| Formula | Symmetry | Case | Functional | Result | experiment |
|---|---|---|---|---|---|
| nitratine (NaNO3) | R-3c, no. 167 | 4 GPa | GGA-PBEsol | lattice constant a 5.024 Å; lattice constant c 15.26 Å; density 2.538 g/cm³; mean distance to the nearest neighbour 1.466 Å; shortest distance from O to its first shell of neighbours 1.257 Å; longest distance from O to its first shell of neighbours 1.257 Å | NaNO3 (R-3c) at ambient pressure: a = 5.075, c = 17.07 Å (diffraction); NaNO3 (soda-niter, R-3c) at ambient pressure: density = 2.261 g/cm³ |
| ordered Mg0.75Zn0.25O | Imm2, no. 44 | - | GGA-PBE | mean electron mass 0.31 electron masses | - |